First-principles data

[r²SCAN+U+rVV10] RbMgTiBr6 (space group C2/c): distance between the nearest titanium and bromine atoms = 2.59 Å, distance between the nearest magnesium and bromine atoms = 2.64 Å, distance between the nearest rubidium and bromine atoms = 3.36 Å
[r²SCAN+rVV10] RbLiU2Se5 (space group I4/mcm): magnetisation μ_0M = 0.20 T
[r²SCAN+rVV10] BaHfS3 (barium hafnium sulfide) (space group C2/m): elastic tensor component C46 = 0.7 GPa
[r²SCAN+rVV10] Rb3Mg2NpS6 (space group C2/m): mean Bader effective charge Q_B of Rb = 0.79 e, mean Bader effective charge Q_B of Mg = 1.71 e, mean Bader effective charge Q_B of Np = 2.08 e, mean Bader effective charge Q_B of S = -1.31 e
[DFT (r2SCAN)] WO3 (tungsten trioxide) (space group P63cm): volume = 15 A^3/atom [experiment: WO3 (P21/c): volume = 13.24 Å³/atom (diffraction)]
[r²SCAN+U] Cs3K3CoF8 (space group C2/m): magnetic moment at the Co site = 2.67 μB
[r²SCAN+rVV10] Ge3As2Te6 (space group R-3m): effective mass of electrons = 0.12 m0
[r²SCAN+rVV10] Cs2Np2SnSe6 (space group C2/m): formation enthalpy = -1.4 eV per atom